DFT results

1. RbCrAsO4 (space group P-1): r²SCAN largest local magnetic moment (spin contribution) 3.720 μB
2. rhombohedral CrCl3 (space group R-3): HSE06 largest local magnetic moment (spin contribution) 2.788 μB; vs experiment: ordered moment = 2.86 μB (single crystal, for Cr, 5.5 K, single-crystal neutron diffraction)
3. CdCoF<sub>4</sub> (space group P4/mmm): WC largest local magnetic moment (spin contribution) 2.650 μB
4. rutile vanadium dioxide: PBEsol (remark: doubtful) largest local magnetic moment (spin contribution) 1.015 μB
5. KCrGe<sub>3</sub>O<sub>8</sub> (space group P-1): r²SCAN largest local magnetic moment (spin contribution) 2.870 μB
6. MnCoF<sub>4</sub> (space group Cmmm), uniaxial strain ε = +1.6% along [100]: MS2 largest local magnetic moment (spin contribution) 4.571 μB
7. FeAlNP (space group P3m1): HSE06 (remark: not the ground state) largest local magnetic moment (spin contribution) 3.947 μB
8. Rb<sub>4</sub>MnNi<sub>3</sub>F<sub>12</sub> (space group R-3m): r²SCAN largest local magnetic moment (spin contribution) 4.570 μB
9. LaCoAs (space group P6<sub>3</sub>/mmc): PBE largest local magnetic moment (spin contribution) 0.490 μB
10. KCr<sub>2</sub>O<sub>4</sub> (space group Pnma): r²SCAN largest local magnetic moment (spin contribution) 2.800 μB
11. manganese(II) sulfide (space group R-3m), (0001) biaxial strain, ε = -1.2%: PBE+U largest local magnetic moment (spin contribution) 4.483 μB; vs experiment: unstrained MnS (α, Fm-3m): ordered moment = 5 μB (for Mn, 4.2 K)
12. CrGaO3 (space group R32): PBEsol largest local magnetic moment (spin contribution) 2.647 μB